DFT results

Task: estimate the r2SCAN+rVV10 result for rhombohedral YBiN<sub>2</sub> (space group #166).
Answer: ΔH<sub>f</sub> -0.7 eV/atom

Q: What does r2SCAN+rVV10 give for monoclinic Ta<sub>3</sub>O<sub>7</sub>F (space group #10)?
A: The ΔH<sub>f</sub> is -3.2 eV/atom.

Task: estimate the r2SCAN+rVV10 result for tetragonal RbMg<sub>4</sub>PbBi<sub>2</sub> (space group #123).
Answer: ΔH<sub>f</sub> -0.4 eV/atom

Q: What does r2SCAN+U give for rhombohedral PbNiO<sub>3</sub> (space group #148)?
A: The ΔH<sub>f</sub> is -1.1 eV/atom.

Task: estimate the PBE result for cubic Li<sub>3</sub>Ir (space group #225).
Answer: ΔH<sub>f</sub> 0.0 eV/atom

Task: estimate the LDA result for LuGe3 (space group Cmcm).
Answer: ΔH<sub>f</sub> -0.5 eV/atom

In experiments on BiI3 (R-3), the formation enthalpy is -150 kJ/mol (at 298 K).
Task: estimate the r2SCAN+rVV10 result for rhombohedral BiI<sub>3</sub>.
Answer: ΔH<sub>f</sub> -0.5 eV/atom

Task: estimate the r2SCAN result for hexagonal Sc<sub>6</sub>Rh<sub>30</sub>Ge<sub>19</sub> (space group #174) (spin-paired calculation).
Answer: ΔH<sub>f</sub> -0.7 eV/atom

Q: What does r2SCAN give for orthorhombic CeIrGa<sub>2</sub> (space group #63)?
A: The ΔH<sub>f</sub> is -0.8 eV/atom.

When RhSi (P213) is measured, the formation enthalpy is -122.17 kJ/mol.
Task: estimate the PBEsol result for MnP-type RhSi.
Answer: ΔH<sub>f</sub> -0.9 eV/atom

Q: What does r2SCAN give for monoclinic Na<sub>5</sub>LuW<sub>4</sub>O<sub>16</sub> (space group #12)?
A: The ΔH<sub>f</sub> is -2.5 eV/atom.

Q: What does r2SCAN give for cubic Li<sub>2</sub>CuSn (space group #216)?
A: The ΔH<sub>f</sub> is -0.3 eV/atom.

Task: estimate the r2SCAN result for 2H-LiNbSe<sub>2</sub> (space group #194).
Answer: ΔH<sub>f</sub> -1.2 eV/atom

Q: What does r2SCAN give for tetragonal SrTiN<sub>2</sub> (space group #129)?
A: The ΔH<sub>f</sub> is -1.6 eV/atom.

Q: What does r2SCAN+rVV10 give for BaMgSbAs (space group I4/mmm)?
A: The ΔH<sub>f</sub> is -1.0 eV/atom.

Task: estimate the r2SCAN+rVV10 result for trigonal TlPb<sub>3</sub>S<sub>3</sub>F (space group #156).
Answer: ΔH<sub>f</sub> -0.9 eV/atom